formula & space group & functional & result & experiment \\
\hline
CrRb$_{2}$Br$_{2}$Cl$_{2}$ & Cmce & HSE06 & highest Cr on-site moment magnitude within atom-centered spheres 3.47 μB & - \\
Mn$_{2}$CaCl$_{6}$ & C2/m & HSE06 & highest Mn on-site moment magnitude within atom-centered spheres 4.51 μB & - \\
ZnCu$_{2}$O$_{3}$ & Pmmn & HSE06 & highest Cu on-site moment magnitude within atom-centered spheres 0.70 μB; highest O on-site moment magnitude within atom-centered spheres 0.12 μB & - \\
Ti$_{2}$Am$_{2}$SrO$_{7}$ & I4/mmm & HSE06 & highest Am on-site moment magnitude within atom-centered spheres 5.95 μB & - \\
La$_{3}$Mn$_{4}$CmO$_{12}$ & Pm & HSE06 & magnitude of the largest Cm magnetic moment within an atomic sphere 6.44 μB; highest Mn on-site moment magnitude within atom-centered spheres 3.38 μB & - \\
VTlHCl$_{6}$ & P1 & HSE06 & highest V on-site moment magnitude within atom-centered spheres 0.92 μB & - \\
GeMoO$_{4}$ & I4$_{1}$md & HSE06 & highest Mo on-site moment magnitude within atom-centered spheres 1.09 μB & - \\
Ba1 Mn2 O5 Y1 & P4/nmm & HSE06 & highest Mn on-site moment magnitude within atom-centered spheres 3.93 μB & ordered moment = 3.91 μB (for Mn, powder neutron diffraction) \\
Ti$_{3}$NiEu$_{4}$O$_{12}$ & P-1 & HSE06 & highest Eu on-site moment magnitude within atom-centered spheres 6.34 μB; highest Ni on-site moment magnitude within atom-centered spheres 1.70 μB & - \\
FeS$_{2}$O$_{8}$ & P1 & HSE06 & highest Fe on-site moment magnitude within atom-centered spheres 4.10 μB; highest O on-site moment magnitude within atom-centered spheres 0.44 μB & - \\
IrNaCl$_{6}$ & C2/c & HSE06 & highest Ir on-site moment magnitude within atom-centered spheres 0.95 μB; highest Cl on-site moment magnitude within atom-centered spheres 0.13 μB & - \\
CrGeIrO6 & P42nm & HSE06 & highest Cr on-site moment magnitude within atom-centered spheres 2.35 μB; highest Ir on-site moment magnitude within atom-centered spheres 0.80 μB; highest O on-site moment magnitude within atom-centered spheres 0.13 μB & - \\
ZnCoGeO4 & P4122 & HSE06 & highest Co on-site moment magnitude within atom-centered spheres 2.60 μB & - \\
Cs4NaCe3Te8 & R-3m & HSE06 & highest Ce on-site moment magnitude within atom-centered spheres 1.01 μB; highest Te on-site moment magnitude within atom-centered spheres 0.21 μB & - \\
FeMg$_{2}$SbO$_{6}$ & P2$_{1}$/m & HSE06 & highest Fe on-site moment magnitude within atom-centered spheres 4.05 μB & - \\
CaFeV(P2O7)2 & P1 & HSE06 & highest Fe on-site moment magnitude within atom-centered spheres 4.06 μB; highest V on-site moment magnitude within atom-centered spheres 1.55 μB; highest O on-site moment magnitude within atom-centered spheres 0.10 μB & - \\
IrCs$_{2}$Te$_{3}$O$_{12}$ & C2/m & HSE06 & highest Ir on-site moment magnitude within atom-centered spheres 0.50 μB & - \\
NbRb$_{2}$I$_{6}$ & C2/m & HSE06 & highest Nb on-site moment magnitude within atom-centered spheres 0.78 μB & - \\
FeCoP$_{4}$O$_{12}$ & C2/c & HSE06 & highest Fe on-site moment magnitude within atom-centered spheres 3.48 μB; highest Co on-site moment magnitude within atom-centered spheres 2.64 μB & - \\
YIG garnet & - & HSE06 & highest Fe on-site moment magnitude within atom-centered spheres 4.03 μB & ordered moment = 3.75 μB (garnet, for Fe, octahedral (a) site, polarized neutron diffraction) \\
TiMg$_{2}$Y$_{3}$S$_{8}$ & R-3m & HSE06 & highest Ti on-site moment magnitude within atom-centered spheres 0.83 μB & - \\
Mn$_{6}$O$_{11}$F & Amm2 & HSE06 & highest Mn on-site moment magnitude within atom-centered spheres 2.82 μB & - \\
FeC$_{4}$O$_{4}$·2H$_{2}$O & R-3 & HSE06 & highest Fe on-site moment magnitude within atom-centered spheres 3.50 μB & - \\
NiHgSrF$_{6}$ & P-31c & HSE06 & highest Ni on-site moment magnitude within atom-centered spheres 1.76 μB & - \\